Calculated properties

We ran LDA+SOC on ordered Hf₀.₅Ti₀.₅N (space group I4₁/amd) and found that its average DOS within approximately ±0.2 eV of the Fermi level is 0.386 states/eV per atom.
When Li₃TaTe₄ (space group P-43m) is calculated with PBEsol, the elastic stiffness constant C44 is 1.32 GPa and the Voigt-Reuss-Hill Poisson ratio ν_VRH is 0.315.
We ran SCAN on VSnS3Se (space group Pm) and found that its average DOS within approximately ±0.2 eV of the Fermi level is 0.304 states/eV per atom, its spin polarisation near the Fermi level is 75.37 % and its maximum local spin moment is 1.255 Bohr magnetons.
We ran r2SCAN on W₈Hg (space group I4/mmm) (+1.2% [001] uniaxial strain) and found that its strain averaged over the two transverse directions is -0.397 %.
We ran PBEsol+U on ZnB₂O₄ (space group C2/c) and found that its electron effective mass m* is 0.55 m_0.
We ran r2SCAN+SOC on TiVGe₂Si₂ (space group F222) and found that its average DOS within approximately ±0.2 eV of the Fermi level is 0.328 states/eV per atom.
We ran vdW-DF2 on CdO (space group I4/m) and found that its atomic volume is 20.7 Å3/atom. Measurements on CdO (Fm-3m) find a volume of 12.95 Å³/atom (diffraction).
When W₃Ge₄ (space group I4/mmm) is calculated with PBEsol (remark: without LO-TO splitting), the highest optical phonon frequency at Γ is 265 1/cm.
When Pd₂In₃ (space group P-3m1) is calculated with LDA, the atomic volume is 19.1 Å3/atom.
We ran PBEsol on TiNbV₄ (space group F-43m) (remark: without LO-TO splitting) and found that its highest optical phonon frequency at Γ is 351 1/cm.
We ran PBEsol+DMFT on HfTi₂PtAu₂Al₃ (space group Amm2) and found that its highest long-lived on-site d-electron moment in the paramagnetic (PM) phase is 0.162 Bohr magnetons, its maximum short-time (τ = 0) d-shell moment is 1.625 Bohr magnetons and its mass enhancement factor is 1.144.
We ran rSCAN on Ta3W (space group P4/mmm) and found that its atomic volume is 17.3 Å3/atom.
When Ag₃As₁₁ (space group Cm) (-1% biaxial strain parallel to (001)) is calculated with HSE06, the longest Ag–neighbour distance in the first coordination sphere is 2.731 angstrom.
When ZrRu₄Si₃ (space group P4/mmm) is calculated with r2SCAN, the atomic volume is 13.5 Å3/atom.
We ran r2SCANh on ScAlO3 (space group R3c) and found that its theoretical electronic band gap is 6.27 eV.
We ran v2-sregTM on Zr3S4Te2 (space group P-3m1) (at 1.5 GPa) and found that its theoretical electronic band gap is 0.00 eV.